According to MACE-MPA-0 (machine-learned potential), γ-TaNO (-1.6% uniaxial strain along [001]) has a volume per atom of 14 A^3/atom. Experimentally, unstrained TaNO (C2/m) has a volume of 13.51 Å³/atom (diffraction).
According to DFT (r2SCAN), cubic GeSb in Fm-3m (+1% biaxial strain in the (001) plane) has a volume per atom of 24 A^3/atom.
At the PET-OMAD-S (machine-learned potential) level, Al3PAs2 in Imm2 (-1% uniaxial strain along [010]) shows a volume per atom of 22 A^3/atom.
At the SevenNet-l3i5 (machine-learned potential) level, cubic perovskite CsPbBr3 (-0.8% uniaxial strain along [111]) shows a volume per atom of 43 A^3/atom. Experimentally, unstrained CsPbBr3 (Pm-3m) has a volume of 40.45 Å³/atom (diffraction).
At the DFT (PBEsol) level, CdO in F-43m shows a volume per atom of 16 A^3/atom. When CdO (Fm-3m) is measured, the volume is 12.94 Å³/atom (diffraction).
According to PBE+D3(BJ), monoclinic WMo3S6Se2 in Pm (-1% uniaxial strain along [010]) has a volume per atom of 18 A^3/atom.
According to PET-MAD-S 1.6 (machine-learned potential), CdGeAs2 in Aem2 (+1.6% biaxial strain in the (100) plane) has a volume per atom of 26 A^3/atom.
According to DFT (PBE), 312 MAX phase Ti3C2Ge (+1.2% biaxial strain in the (0001) plane) has a volume per atom of 13 A^3/atom.
At the PBE+D3(BJ) level, rock-salt NaH (-2.4% uniaxial strain along [001]) shows a volume per atom of 13 A^3/atom. Experiment gives unstrained NaH (Fm-3m) a volume of 14.53 Å³/atom (diffraction).
According to DFT (PBEsol), tetragonal Na2MgZnAs2 in P-4m2 has a volume per atom of 21 A^3/atom.
At the DFT-LDA level, rhombohedral TaAl5 in R-3c (+2.25% uniaxial strain along [0001]) shows a volume per atom of 16 A^3/atom.
According to DFT (PBE), orthorhombic TiVSi4 in F222 (at 6 GPa) has a volume per atom of 13 A^3/atom.
At the vdW-DF level, monoclinic Li2Mn3NbO8 in C2/m shows a volume per atom of 11 A^3/atom.
At the PET-OMat-S (machine-learned potential) level, monoclinic Cd3Zn3S5Se in Cm shows a volume per atom of 24 A^3/atom.
At the MACE-MPA-0 (machine-learned potential) level, rhombohedral ScInGa2O6 in R3 (-1.5% biaxial strain in the (0001) plane) shows a volume per atom of 11 A^3/atom.
At the rev-vdW-DF2 level, monoclinic Ti4STe7 in Pm shows a volume per atom of 26 A^3/atom.
According to PET-MAD-S 1.6 (machine-learned potential), orthorhombic TiNbO4 in Cmmm has a volume per atom of 11 A^3/atom.
At the DFT (PBE) level, 19H-SiC in P3m1 (-1% biaxial strain in the (10-10) plane) shows a volume per atom of 10 A^3/atom. In the lab, unstrained SiC (P3m1) shows a volume of 10.34 Å³/atom (diffraction).
At the DFT (PBEsol) level, rhombohedral WCu in R-3m shows a volume per atom of 14 A^3/atom.
At the SevenNet-l3i5 (machine-learned potential) level, tetragonal Ga4AlN5 in I-4m2 (-0.75% biaxial strain in the (100) plane) shows a volume per atom of 11 A^3/atom.
At the DFT (PBEsol) level, orthorhombic NaV2O5 in Pmmn shows a volume per atom of 12 A^3/atom. Experimentally, it has a volume of 12.25 Å³/atom (295 K, diffraction).
At the PET-OMat-S (machine-learned potential) level, trigonal InGa2P3 in P3m1 (-2% uniaxial strain along [0001]) shows a volume per atom of 22 A^3/atom.
At the PBE+D3(BJ) level, trigonal RuSe2 in P-3m1 shows a volume per atom of 19 A^3/atom. As measured, RuSe2 (Pa-3) has a volume of 17.41 Å³/atom (diffraction).
According to optB88-vdW, trigonal CdZn3S3Se in P3m1 has a volume per atom of 23 A^3/atom.
According to GFN1-xTB (tight binding), osbornite (TiN) (+0.75% uniaxial strain along [110]) has a volume per atom of 9 A^3/atom. In experiments on unstrained TiN (Fm-3m), the volume is 9.51 Å³/atom (diffraction).
According to MACE-MPA-0 (machine-learned potential), monoclinic GeSiO4 in C2 (-1.5% uniaxial strain along [001]) has a volume per atom of 16 A^3/atom.
At the DFT (PBEsol) level, Nb2MoRu9 in P4/mmm (at 6 GPa) shows a volume per atom of 14 A^3/atom.
According to LAK, beta-SbO2 in C2/c has a volume per atom of 13 A^3/atom. Experiment gives it a volume of 12.66 Å³/atom (diffraction).
At the DFT (PBEsol) level, orthorhombic SrCaTi2O6 in Imm2 shows a volume per atom of 11 A^3/atom.
At the r²SCAN+rVV10 level, orthorhombic In3GaPSb3 in Pmm2 (+2.4% uniaxial strain along [001]) shows a volume per atom of 31 A^3/atom.
According to PET-OMat-S (machine-learned potential), hexagonal MoHf2C3 in P6_3mc (+1.5% uniaxial strain along [11-20]) has a volume per atom of 15 A^3/atom.
According to DFT (r2SCAN), TaSbO5 in I4mm (at 4 GPa) has a volume per atom of 18 A^3/atom.